Formula	Symmetry	Theory	Remark	Mean atomic volume [Å³ per atom]	measured
Ni2UGe2	I4/mmm	r2SCAN meta-GGA	not the ground state; doubtful	16.2	volume = 15.96 Å³/atom (diffraction)